Calculations on pyrophanite (MnTiO3) (space group R-3) with r2SCAN+U, Reuss's bound at 300 K yield a B_Reuss at 300 K at the r2SCAN+U level of 166.0 GPa. Experimentally, it has a bulk modulus of 170 GPa.